Calculated properties

formula  space group  theory  remark  ΔH_f [eV atom⁻¹]  experiment
In3Pd2Ni  P-3m1, no. 164  DFT (r2SCAN)  -  -0.39  -
NiSi  P4/nmm  DFT (r2SCAN)  -  -0.41  NiSi (Pnma): formation enthalpy = -20.5 kcal/mol (298 K)
HfZr2Rh  P4/mmm  DFT (r2SCAN)  -  -0.42  -
Sn2V2Y  I4/mmm, no. 139  RPA@r²SCAN  -  -0.30  -
InNaLi2I4  P2/m, no. 10  DFT (r2SCAN)  -  -1.27  -
InKGe  P-6m2, no. 187  RPA@r²SCAN  -  -0.14  -
K2TlInO4  P2/m  r²SCAN+D3(BJ)-ATM  -  -1.54  -
Cd4MgZnSe5Te  Cm  r²SCAN+D3(BJ)  -  -0.80  -
In5N2PAs2  Imm2, no. 44  r²SCAN+SOC  doubtful: it includes the strain energy of another functional's geometry  -0.13  -
Ta3MnRh4  I4/mmm  MS1  -  -0.49  -
AlZn2Mn3  Cmmm, no. 65  PET-OMat-S (machine-learned potential)  -  -0.08  -
InB3As2Sb2  C2, no. 5  PET-OMat-S (machine-learned potential)  -  0.33  -
delafossite silver indium oxide  R-3m, no. 166  DFT-PBEsol  -  -1.07  -
SnNbSr2O6  I4/m, no. 87  DFT-PBEsol  -  -2.56  -
AgNaTe  Cmme, no. 67  MACE-MPA-0 (machine-learned potential)  doubtful: it relaxed to a cell whose proportions differ from the given one's by over 8%  -0.48  -
gamma titanium monoaluminide  -  hybrid DFT (HSE06)  doubtful: it includes the strain energy of another functional's geometry  -0.46  formation enthalpy = -72.7 kJ/mol